compound  symmetry  case  functional  remark  highest optical phonon frequency at Γ [cm^-1]  experiment
Pb₃S₂Se  Immm, No. 71  uniaxial strain ∥ [100]: +1.5%  PET-MAD-S 1.6 (machine-learned potential)  without LO-TO splitting  197  -
LaAu  Cmcm  +0.5% biaxial strain in the (001) plane  GGA-PBEsol  without LO-TO splitting  122  -
CdCl2-type NiCl₂  -  under biaxial strain of -2% in the (0001) plane  r2SCAN+rVV10  without LO-TO splitting  289  -
SrPtAs  P6₃/mmc, No. 194  uniaxial strain ∥ [11̄00]: -1.2%  PET-OMat-S (machine-learned potential)  without LO-TO splitting  205  -
Al₃B₃N₅Sb  Cm, No. 8  -  PET-MAD-S 1.6 (machine-learned potential)  without LO-TO splitting  1236  -
WMoTe₄  -  two-dimensional (2D) nanosheet  Stillinger-Weber (force field)  without LO-TO splitting  315  -
InN  F4̄3m, No. 216  uniaxial strain ∥ [111]: +2%  SCAN  without LO-TO splitting  471  InN (F-43m): highest zone-centre phonon 457 cm⁻¹ (film, Raman scattering)
PdAuIn₈  C222, No. 21  -  PET-OMAD-S (machine-learned potential)  without LO-TO splitting  162  -